Simulation summary

compound; space group; system; functional; remark; result; lab value
hexagonal InNiTi; #194; same cell size and shape as TiPtIn; PBEsol+SOC; -; net moment 0.00 μB per atom; -
ZrHf3Al2C2; P3m1; -; PET-OMAD-S (machine-learned potential); -; "shear modulus (Hill average) 88.38 GPa; Young's modulus (Hill average) 214.4 GPa; elastic constant C11 246.1 GPa; elastic constant C12 69.06 GPa; elastic constant C13 65.92 GPa; elastic constant C33 228.1 GPa"; -
tetragonal Pd3VTi4; #123; -; HSE06; -; energy of formation -0.43 eV per atom; -
monoclinic Sn2SiGeSe6; #4; -; r2SCAN+rVV10; -; "mean distance from Ge to its 4 nearest neighbours 2.373 Å; mean distance from Si to its 4 nearest neighbours 2.291 Å"; -
1T-tantalum diselenide; #164; -; rev-vdW-DF2; without LO-TO splitting; top optical phonon 260 cm⁻¹; -
monoclinic Ag4HClBr2; #10; -; r2SCAN; -; energy of formation -0.34 eV per atom; -
rhombohedral PtCo3Si4; #146; -; r2SCAN; -; "resistivity from phonons at 300 K (in the basal plane) 46.15 μΩ cm; resistivity from phonons at 300 K (along c) 42.18 μΩ cm; electron-phonon coupling constant λ 0.397; electrons' mean free path at 300 K 4.134 nm"; -
monoclinic Ge2STeSe2; #8; -; LDA; -; lowest optical phonon at the zone centre (negative if imaginary) 53.59 cm⁻¹; -
tetragonal ZnAg2Pd2; #139; -; optB88-vdW; -; volume 15.8 Å³ per atom; -
tetragonal lead monoxide; #87; [100]–[001] shear strain: +2.4%; HSE06; -; calculated smallest direct gap 2.385 eV; unstrained PbO (P4/nmm): smallest direct gap = 2.84 eV (300 K, optical absorption)
In2C3N6; C2/m; +3% uniaxial strain along [100], other dimensions held; r2SCAN; -; lowest optical phonon at the zone centre (negative if imaginary) -45.05 cm⁻¹; -
rhombohedral FeLiF6; #148; -; HSE06; -; lowest optical phonon at the zone centre (negative if imaginary) 70.88 cm⁻¹; -
YTiPt4Al2; P-6m2; -; PBEsol; -; volume 17.0 Å³ per atom; -
orthorhombic Zn2Cd3Se2Te3; #44; -; r2SCAN+D3(BJ)-ATM+SOC; -; hole mass (harmonic mean over directions) 0.190 m_e; -
rhombohedral calcium titanium oxide; #161; -; PBEsol; -; "mean lattice thermal conductivity at 300 K 4.691 W/(m K); lattice thermal conductivity across the c axis at 300 K 4.473 W/(m K); lattice thermal conductivity along the c axis at 300 K 5.128 W/(m K); mean lattice thermal conductivity at 300 K with a single isotope of each element 4.705 W/(m K)"; CaTiO3 (Pnma): thermal conductivity = 4.7 W/(m K) (ceramic, 298 K, 2.2% porosity)
YClBr2; C2/m; +2.25% biaxial strain in the (001) plane; r2SCAN+D3(BJ); -; "energy relative to the unstrained cell 4.029 meV/atom; mean in-plane stress, positive in tension 0.823 GPa"; -
monoclinic Rb2TeBr4I2; #12; -; DD-r2SCANH; -; calculated band gap 2.97 eV; -
monoclinic Y6Ge3SeS2; #12; -; PET-OMAD-S (machine-learned potential); -; volume 23.1 Å³ per atom; -
CdI2-type hafnium diselenide; -; [1-100]–[0001] shear strain: +1.5%; GLLB-SC; -; calculated smallest direct gap 2.191 eV; unstrained HfSe2 (1T, P-3m1): smallest direct gap = 2.02 eV (reflectivity)
tetragonal Fe2BaPAs; #107; -; HSE06; without LO-TO splitting; top optical phonon 431 cm⁻¹; -
monoclinic BaSiSe3; #12; -; r2SCAN; -; volume 29.2 Å³ per atom; -
tetragonal AgSb3; #123; -; HSEsol+SOC; -; "density of states within about 0.2 eV of the Fermi level 0.328 states/eV per atom; mean Fermi velocity 11.67 10⁵ m/s"; -
rhombohedral La2SeF2Cl2; #166; -; DD-r2SCANH+SOC; -; calculated band gap 4.53 eV; -
rhombohedral ZnRuSrH6; #160; -; r2SCAN+D3(BJ)+SOC; -; calculated smallest direct gap 2.564 eV; -
MnPd2PtO6; Cmmm; +1.5% biaxial strain in the (001) plane, other dimensions held; r2SCAN; -; lowest optical phonon at the zone centre (negative if imaginary) 105.3 cm⁻¹; -
tetragonal CsK2OBr; #123; -; GAM; -; energy of formation -1.19 eV per atom; -
antiperovskite SnLa3N; -; -; SevenNet-l3i5 (machine-learned potential); -; volume 26.8 Å³ per atom; -
In2AlP2As; Cm; at 2 GPa; r2SCAN; without LO-TO splitting; top optical phonon 420 cm⁻¹; -
Cr2O3; R-3c; -; TASK; not the ground state; net moment 1.20 μB per atom; -
cubic PdRhV6; #200; -; SCAN; -; calculated band gap 0.00 eV; -
A15 AlMo3; -; -; LDA+SOC; -; density of states within about 0.2 eV of the Fermi level 0.447 states/eV per atom; -
rhombohedral CaSrS2; #166; -; PBEsol; -; volume 24.4 Å³ per atom; -